DFT results

According to DFT (LDA), Sr3Mo2O9 (R-3c) has a cell length a of 9.570 Å, a c-axis length of 13.19 Å, a density of 5.701 g/cm3, an avg. NN distance r_NN of 2.029 Å, a shortest Mo–neighbor distance in the first coordination shell of 1.791 Å and a longest Mo–X distance (X = first-shell neighbor) of 1.791 Å. According to PET-OMat-S (machine-learned potential), Ta3NbC4 (Cmmm) (-1.5% uniaxial strain along [001]) has an average volume per atom of 11 A^3/atom. Experiment gives Nb2O5 (phase not stated) a density of 4.47 g/cm³. According to DFT (LDA), Nb₂O₅ (Pmmn) has a c-axis length of 3.896 Å and a density of 4.646 g/cm3. According to GLLB-SC, C₈HfSi₇ (P3m1) has a conduction-band effective mass of 1.47 m_0. At the DFT-PBEsol level, W2MoSi6 (C222) (-2% biaxial strain in the (010) plane) shows a cell length a of 4.484 Å, a b-axis length of 8.025 Å, a c-axis length of 6.462 Å, a density of 9.029 g/cm3, an avg. NN distance r_NN of 2.510 Å and a shortest W–neighbor distance in the first coordination shell of 2.528 Å. According to DFT-PBEsol, ThPt2Si2 (I4/mmm) has a density of 12.80 g/cm3, an avg. NN distance r_NN of 2.576 Å, a cell length a of 4.216 Å, a c-axis length of 9.906 Å and an average of the 4 shortest interatomic distances from the Pt site of 2.473 Å. According to PET-OMat-S (machine-learned potential), BrLa₅Pb₃ (P6₃/mcm) has a formation energy from the elements of -0.9 eV/atom. According to EAM (force field), TaAu7 (Im-3m) (remark: doubtful: the cell is unstable against strain in DFT) has a Voigt–Reuss–Hill shear modulus of 17.79 GPa, a polycrystalline Young's modulus (Hill) of 51.40 GPa, an elastic constant C11 of 155.6 GPa, an elastic constant C12 of 154.2 GPa and an elastic constant C44 of 56.10 GPa. At the DFT-r2SCAN level, NiO₂ (Fd3̄m) (remark: doubtful: it includes the strain energy of another functional's geometry) shows a ΔE relative to R3̄m of -4.10 meV atom⁻¹. According to r²SCAN+rVV10, Pb2NBr (R-3m) has a density of states within about 0.2 eV of the Fermi energy of 0.098 states/eV per atom. At the PET-MAD-S 1.6 (machine-learned potential) level, Al₂N₇Sc₅ (R3̄m) (under uniaxial strain of -2% in the [0001] direction) shows an energy relative to the unstrained structure of 6.042 meV atom⁻¹ and a σ (uniaxial, tension positive) of -9.213 GPa. According to PBE+U, HfLa₂O₆Pb (R3̄) (remark: without LO-TO splitting) has a top zone-centre optical mode of 628 cm-1. Experimentally, SSeW (P3m1) has an optical gap of 1.84 eV (film, 1 layer, photoluminescence band centre). At the HSE06@PBE level, SSeW (P3̄m1) ((0001) in-plane biaxial strain of +3%) shows a theoretical electronic band gap of 1.1 eV. At the SevenNet-l3i5 (machine-learned potential) level, ThMnSe3 (Cmcm) (remark: not the ground state) shows a formation energy from the elements of -1.2 eV/atom. Experiment gives Pd (Fm-3m) a volume of 14.71 Å³/atom (diffraction). According to revTPSS, fcc Pd has an average volume per atom of 15 A^3/atom. At the DFT-PBE level, BaSrHf2O6 (P4/mmm) shows a theoretical electronic band gap of 3.7 eV. At the MACE-MPA-0+D3(BJ) (machine-learned potential) level, CdZn3O4 (R3m) shows a Voigt–Reuss–Hill shear modulus of 30.33 GPa, a polycrystalline Young's modulus (Hill) of 83.91 GPa, an elastic constant C11 of 170.1 GPa, an elastic constant C12 of 90.86 GPa, an elastic constant C13 of 87.42 GPa and an elastic constant C33 of 209.4 GPa. At the DFT-PBE level, CaGa₂Zn₂ (P4/nmm) shows a formation energy from the elements of -0.3 eV/atom. At the DFT-PBEsol level, IrCo2PdSi4 (Pm) shows an average volume per atom of 13 A^3/atom. At the MACE-MPA-0 (machine-learned potential) level, CdCuO₄Sn₂ (Pm) shows an average volume per atom of 18 A^3/atom. At the DFT-PBE level, FeNbO₆Pb₂ (P4/mmm) ((001) in-plane biaxial strain of +2.4%) (remark: not the ground state) shows an average volume per atom of 13 A^3/atom. In the lab, CaTe (Fm-3m) shows a density of 4.33 g/cm³ (B1) and a = 6.34 Å (rock-salt, 298 K). According to DFT-PBEsol, rock-salt CaTe (Fm-3m) has a density of 4.456 g/cm3, an avg. NN distance r_NN of 3.150 Å, a cell length a of 6.299 Å and an average of the 6 shortest interatomic distances from the Ca site of 3.150 Å. At the DFT-PBE level, NbO₅Sb (Cc) (under biaxial strain of -2.4% in the (001) plane, other dimensions fixed) shows an avg. NN distance r_NN of 1.914 Å, a shortest Sb–neighbor distance in the first coordination shell of 1.941 Å and a longest Sb–X distance (X = first-shell neighbor) of 2.051 Å. According to DFT (LDA), cubic HfO₃Pb (Pm3̄m) (remark: doubtful) has a directional harmonic mean hole mass ⟨1/m_h*⟩⁻¹ of 1.666 m_0. At the DFT-PBEsol level, Al₃O₆Sc (Cm) (lattice parameters set to GaAl₃O₆ values) shows an avg. NN distance r_NN of 1.864 Å and an average of the 5 shortest interatomic distances from the Sc site of 1.938 Å. At the GFN1-xTB (tight binding) level, Ga2AlP3 (I-4m2) (-0.75% biaxial strain in the (001) plane) (remark: without LO-TO splitting) shows a top zone-centre optical mode of 391 cm-1. According to DFT (LDA), a 2D sheet of MoNbS₄ (uniaxial ΔL/L_0 = +3% along the in-plane direction orthogonal to a shortest lattice vector) has a density of states within about 0.2 eV of the Fermi energy of 0.479 states/eV per atom. According to DFT-r2SCAN, BaNb₂O₆Sr (P4/mmm) has an average volume per atom of 13 A^3/atom. According to revPBE, Hf₃N₄Nb (Cmmm) has a theoretical electronic band gap of 0.0 eV. According to DFT-PBEsol, HfN₂Zr (P4/mmm) has an elastic constant C13 of 103.6 GPa, an elastic constant C33 of 620.5 GPa, an elastic constant C44 of 122.8 GPa, a ν_VRH of 0.249, an isotropic aggregate V_P of 6.853 km/s and an isotropic aggregate V_S of 3.961 km/s. According to rev-vdW-DF2, PtS₄Zr (P2/m) (remark: doubtful: it includes the strain energy of another functional's geometry) has a formation energy from the elements of -1.0 eV/atom. According to DFT-r2SCAN, AlGaP₂ (Ima2) (remark: doubtful: it includes the strain energy of another functional's geometry) has a formation energy from the elements of -0.6 eV/atom.